Ti2Pt2SiGe [No. 115], +0.8% equibiaxial strain in (001) / PBE / hole eff. mass (directional harmonic avg.): 0.688 m_0 / energy difference ΔE with respect to the unstrained lattice: 1.227 meV atom⁻¹ / mean in-plane stress (negative in compression): 1.472 GPa
SnPtS4 [No. 10] / PBE+D3(BJ) / hole eff. mass (directional harmonic avg.): 0.484 m_0
NiZrO3 [No. 161] / PBEsol (remark: doubtful) / hole eff. mass (directional harmonic avg.): 6.014 m_0
orthorhombic yttrium chromite, -2% equibiaxial strain in (100) / PBE (remark: not the ground state) / hole eff. mass (directional harmonic avg.): 2.417 m_0 / largest local spin magnetic moment μ_spin: 2.745 Bohr magnetons / energy difference ΔE with respect to the unstrained lattice: 8.798 meV atom⁻¹ / mean in-plane stress (negative in compression): -6.262 GPa; vs lab value: YCrO3 (Pnma): ordered moment = 2.45 μB (for Cr, at 12 K, by neutron diffraction, on a powder)
PbBi2SnO6 [No. 155], at 6 gigapascals / PBE / hole eff. mass (directional harmonic avg.): 0.363 m_0
Sn2SeTe, sheet, +1% biaxial strain in its plane / PBEsol (remark: doubtful) / hole eff. mass (directional harmonic avg.): 0.062 m_0
YSc3Al2N6 [No. 5], +1% equibiaxial strain in (001) / PBEsol / hole eff. mass (directional harmonic avg.): 0.396 m_0
14H-silicon carbide, +1.6% equibiaxial strain in (0001) / PBE+D3(BJ) / hole eff. mass (directional harmonic avg.): 0.507 m_0; vs lab value: unstrained SiC (4H, P63mc): hole mass = 1 m_e (density-of-states)
Al2YLuO6 [Pm] / PBE (remark: doubtful) / hole eff. mass (directional harmonic avg.): 2.041 m_0
orthorhombic tantalum(V) nitride, -3.6% equibiaxial strain in (001) / PBE / hole eff. mass (directional harmonic avg.): 0.513 m_0 / energy difference ΔE with respect to the unstrained lattice: 54.12 meV atom⁻¹ / mean in-plane stress (negative in compression): -18.75 GPa
InB2N3 [No. 156], -3.6% [0001] uniaxial strain, lateral dimensions fixed / PBEsol / hole eff. mass (directional harmonic avg.): 0.998 m_0
BaCeNCl3 [Ima2], +3.6% biaxial strain in the (001) plane, other dimensions held / PBE (remark: doubtful) / hole eff. mass (directional harmonic avg.): 3.709 m_0